Computed values

HSE06@PBE run on monoclinic InGaO₃ (space group Cm, No. 8), uniaxial [010] strain of +3% finished: computed VBM–CBM gap = 2.67 eV [measured: unstrained InGaO3 (β-Ga2O3 type, C2/m): band gap = 3.3 eV (approximate)]
PBE run on L10 AuCu, at a pressure of 6 GPa finished: average DOS within approximately ±0.2 eV of the Fermi level = 0.306 states/eV per atom, mean carrier speed at the Fermi energy = 10.96 10⁵ m/s, Drude ħω_p (rms average over x, y and z) = 8.326 eV, Drude ħω_p (ab-plane component) = 8.332 eV, intraband plasma energy for polarisation parallel to the c axis = 8.312 eV, directionally averaged resistivity–mean free path product = 8.218 10⁻¹⁶ Ω m²
B3LYP run on orthorhombic CaPbSn₂O₆ (space group Pmm2, No. 25) finished: computed VBM–CBM gap = 2.97 eV
MACE-MPA-0 (machine-learned potential) run on rhombohedral In₄AlP₂Sb₃ (space group R3m, No. 160), +2.25% biaxial strain parallel to (0001) finished: energy difference ΔE with respect to the unstrained lattice = 8.704 meV/atom, mean biaxial stress (tension positive) = 1.988 GPa
BLYP run on tetragonal ordered Hf₀.₅Ti₀.₅O₂ (space group P4̄m2, No. 115), in the unit cell of HfSnO₄ finished: computed Eg^dir = 2.364 eV
PBEsol run on ferroelectric lithium metaniobate finished: V/N = 10.5 Å3/atom [measured: volume = 10.62 Å³/atom (293 K, diffraction)]
r2SCAN+D3(BJ) run on rhombohedral InSbSe₃ (space group R3m, No. 160), -0.75% biaxial strain parallel to (0001) finished: lowest optical-branch frequency at the BZ center (negative for an imaginary mode) = 43.71 cm⁻¹
WC run on trigonal CdHgZnS₃ (space group P3m1, No. 156) finished: computed Eg^dir = 0.452 eV